{"compound": "AgZnInTe3", "space_group": "Cm", "method": "HSE06", "calculated smallest direct gap [eV]": 1.002}
{"compound": "tetragonal Ti2NbCo intermetallic", "space_group": "P4/mmm, no. 123", "method": "PBEsol", "V/N [Å³ per atom]": 14.7}
{"compound": "Mg2LaInSi", "space_group": "I4mm", "method": "HSE06", "remark": "doubtful: it includes the strain energy of another functional's geometry", "formation enthalpy [eV atom⁻¹]": -0.44}
{"compound": "orthorhombic CsPbCl3", "space_group": "Pnma", "system": "neutral Cl vacancy (site 2 of 2), 40-atom cell", "method": "HSE06", "calculated largest gap near EF [eV]": 2.325, "calculated E_LUMO − E_HOMO [eV]": 0.000}
{"compound": "trigonal Sr2TeBr2", "space_group": "P-3m1, no. 164", "system": "(11-20) face, thickness t = 9.5 Å", "method": "WC", "valence band maximum below the vacuum level [eV]": 5.12}
{"compound": "tetragonal Ni4Al intermetallic", "space_group": "I4/m, no. 87", "system": "(0 0 1) face, thickness t = 5.3 Å", "method": "HISS", "density of electronic states g(E) within roughly 0.2 eV on either side of the Fermi level [states/eV per atom]": 0.315}
{"compound": "monoclinic Fe3Al4 intermetallic", "space_group": "C2/m, no. 12", "method": "PBEsol", "density of electronic states g(E) within roughly 0.4 eV on either side of the Fermi level [states/eV per atom]": 0.626, "electron spin polarization in an energy window around EF [%]": -31.83, "largest single-site spin moment (m_max) [μ_B]": 1.933}
{"compound": "trigonal lead manganese oxide PbMn2O6", "space_group": "P-31m, no. 162", "system": "vanadium-on-manganese substitution, on 1 of 6 sublattice sites", "method": "MVS", "remark": "not the ground state", "density of electronic states g(E) within roughly 0.4 eV on either side of the Fermi level [states/eV per atom]": 0.160, "electron spin polarization in an energy window around EF [%]": 1.11, "net spin magnetization integrated over the cell [μ_B]": 15.09, "largest single-site spin moment (m_max) [μ_B]": 3.043}
{"compound": "trigonal TaSi4C5", "space_group": "P3m1, no. 156", "method": "HSE06", "density of electronic states g(E) within roughly 0.4 eV on either side of the Fermi level [states/eV per atom]": 0.153}
{"compound": "Y2CuAl3", "space_group": "P63/mmc", "system": "(10-10) surface, 4.8 Å film", "method": "r²SCAN", "density of electronic states g(E) within roughly 0.2 eV on either side of the Fermi level [states/eV per atom]": 0.868}
{"compound": "rhombohedral Nb2V3Fe intermetallic", "space_group": "R-3m, no. 166", "system": "molybdenum-on-iron substitution, on 1 of 4 sublattice sites", "method": "r²SCAN", "lattice parameter a [Å]": 5.054, "c-axis lattice parameter [Å]": 12.01, "average of the 6 shortest interatomic distances from the doping site [Å]": 2.541, "relative variation of the volume per atom [%]": 1.995}
{"compound": "CaScTaIr2", "system": "(100) film, about 9 Å thick, with Cu for the outermost Ir", "method": "r²SCAN", "net magnetization [Bohr magnetons per atom]": 0.15}
{"compound": "tetragonal barium gallium germanide BaGa2Ge2", "space_group": "I4/mmm, no. 139", "method": "r²SCAN", "formation enthalpy [eV atom⁻¹]": -0.39}
{"compound": "tetragonal Ag3Cu7 intermetallic", "space_group": "P4mm, no. 99", "method": "r²SCAN", "V/N [Å³ per atom]": 13.2}
{"compound": "trigonal tungsten titanium molybdenum sulfide W2TiMoS8", "space_group": "P3m1, no. 156", "system": "bismuth-on-molybdenum substitution, on 1 of 4 sublattice sites", "method": "optB86b-vdW", "remark": "doubtful: it includes the strain energy of another functional's geometry", "substitution energy E_sub [eV]": 6.21}
{"compound": "IrNiCu2Al4", "space_group": "Cmm2", "system": "neutral Cu-on-Al antisite (site 2 of 3), 32-atom cell", "method": "r²SCAN", "density of electronic states g(E) within roughly 0.4 eV on either side of the Fermi level [states/eV per atom]": 0.224}
{"compound": "Ca2Zn2CuAl", "space_group": "Cmcm", "method": "PET-MAD-S 1.6 (machine-learned potential)", "vt (polycrystal) [km s⁻¹]": 2.919, "θD from the mean sound velocity [K]": 359.1}
{"compound": "rhombohedral rubidium manganese bromide Rb4MnBr6", "space_group": "R-3c, no. 167", "system": "neutral hydrogen in an interstitial position, 44-atom simulation cell", "method": "LDA", "net spin magnetization integrated over the cell [μ_B]": 19, "largest single-site spin moment (m_max) [μ_B]": 4.790}
{"compound": "monoclinic Ir2Na2RbK3Br12", "space_group": "Cm, no. 8", "method": "PBEsol", "formation enthalpy [eV atom⁻¹]": -1.26}
{"compound": "trigonal titanium platinum nickel germanide Ti3Pt2NiGe3", "space_group": "P3m1, no. 156", "system": "neutral titanium vacancy defect (next to 6 Ge, 3 Ni and 1 Pt), 36-atom simulation cell", "method": "HSE06", "calculated largest gap near EF [eV]": 0.806, "calculated E_LUMO − E_HOMO [eV]": 0.000}
{"compound": "tetragonal Ta3W2Fe intermetallic", "space_group": "P4/mmm, no. 123", "system": "neutral tungsten vacancy defect, 24-atom simulation cell", "method": "vdW-DF-cx", "density of electronic states g(E) within roughly 0.4 eV on either side of the Fermi level [states/eV per atom]": 0.779, "electron spin polarization in an energy window around EF [%]": 9.63, "net spin magnetization integrated over the cell [μ_B]": 2.362, "largest single-site spin moment (m_max) [μ_B]": 1.015}
{"compound": "Ca2PdRh3Ge2P2", "space_group": "C2", "method": "r²SCAN", "mass per unit volume [g/cm³]": 6.880, "mean distance to the closest neighbouring atom [Å]": 2.535, "lattice parameter a [Å]": 5.788, "lattice parameter b [Å]": 10.11, "c-axis lattice parameter [Å]": 5.797, "conventional-cell β [°]": 90.40}
{"compound": "orthorhombic HgCd4SeTe4", "space_group": "Imm2, no. 44", "method": "HSE12", "calculated smallest direct gap [eV]": 1.264, "directionally averaged hole effective mass (harmonic mean) [m0]": 0.254}
{"compound": "orthorhombic scandium vanadium oxide ScVO4", "space_group": "Cmcm, no. 63", "system": "titanium-on-vanadium substitution, on 1 of 6 sublattice sites", "method": "vdW-DF-C09", "calculated largest gap near EF [eV]": 2.935, "calculated E_LUMO − E_HOMO [eV]": 0.000, "measured": "undoped ScVO4 (I41/amd): optical gap 3.49 eV (77 K, lowest band of the luminescence excitation spectrum)"}
{"compound": "LaPdIn4", "space_group": "Cmcm", "system": "(110) surface, 4.4 Å film", "method": "HISS", "work function Φ [eV]": 3.86}
{"compound": "trigonal Cd2Mg2S3Te", "space_group": "P3m1, no. 156", "method": "PET-OMat-S (machine-learned potential)", "V/N [Å³ per atom]": 27.0}
{"compound": "tetragonal Ti6C2O", "space_group": "P42/mnm, no. 136", "system": "boron-on-carbon substitution, x_B = 12.5%", "method": "HSEsol", "density of electronic states g(E) within roughly 0.4 eV on either side of the Fermi level [states/eV per atom]": 0.387}
{"compound": "hexagonal ScCuIn intermetallic", "space_group": "P63/mmc, no. 194", "system": "(11-20) face, thickness t = 6.7 Å", "method": "HSE06", "remark": "doubtful: it includes the strain energy of another functional's geometry", "surface energy [J/m²]": 1.42}
{"compound": "Mo2Se3Te", "system": "neutral tellurium vacancy defect in a sheet, 36-atom simulation cell", "method": "r2SCAN+D3(BJ)-ATM", "remark": "doubtful", "valence band maximum below the vacuum level [eV]": 5.62}
{"compound": "orthorhombic magnesium copper tin sulfide MgCuSnS4", "space_group": "Imma, no. 74", "system": "bismuth-on-magnesium substitution, on 1 of 4 sublattice sites", "method": "PBEsol", "density of electronic states g(E) within roughly 0.4 eV on either side of the Fermi level [states/eV per atom]": 0.505}
{"compound": "tetragonal barium lanthanum palladium oxide BaLa2PdO5", "space_group": "P4/mbm, no. 127", "system": "phosphorus-on-oxygen substitution (6-fold site), on 1 of 20 sublattice sites", "method": "HSE06", "calculated largest gap near EF [eV]": 1.718, "calculated E_LUMO − E_HOMO [eV]": 1.044, "net spin magnetization integrated over the cell [μ_B]": 1, "largest single-site spin moment (m_max) [μ_B]": 0.324}
{"compound": "HgZn2Te3", "space_group": "Cc", "method": "r2SCAN+SOC", "calculated smallest direct gap [eV]": 0.631}